First-principles data

Y2NiZn [#123], (110)-oriented surface, thickness t = 4.8 Å / HISS / electron work function: 3.2 eV
Mg4RhPd2Ag [#166], neutral magnesium antisite on the silver site, 32-atom supercell, referenced to the pure elements / OFR2 (remark: doubtful: it includes the strain energy of another functional's geometry) / energy of formation: 0.4 eV
ZrCoBC [#129], (100)-oriented surface, thickness t = 8.4 Å / r²SCAN / surface energy: 3.0 J m-2
ZrAg5 [#12], copper substituting for silver (next to 12 Ag), site fraction 1/30 / r²SCAN / cell parameter a: 9.753 Å / cell parameter along the b axis: 2.925 Å / lattice parameter c: 8.320 Å / average nearest-neighbor distance at the 12-coordinate dopant site: 2.869 Å / lattice volume change on a per-atom basis: -0.825 %
KRuTeO6 [#149] / r²SCAN (remark: not the ground state) / maximum atom-resolved spin moment: 1.740 μ_B
Rh5NiIn6 [#10], (001)-oriented surface, thickness t = 13.7 Å / HSE06 (remark: doubtful: the k-mesh, or the interpolation on it, may be too coarse) / electron work function: 4.6 eV
2H-gallium monoarsenide, tellurium substituting for gallium, site fraction 1/18 / LDA (remark: doubtful: it includes the strain energy of another functional's geometry) / ΔE_sub: 2.9 eV
SnS2 (stannic sulfide) [#166], 2D slab, layer number N = 1 / r2SCAN+D3(BJ) / theoretical direct gap Eg,dir: 2.223 eV; vs experiment: bulk SnS2 (P-3m1): smallest direct gap 2.88 eV (optical measurement)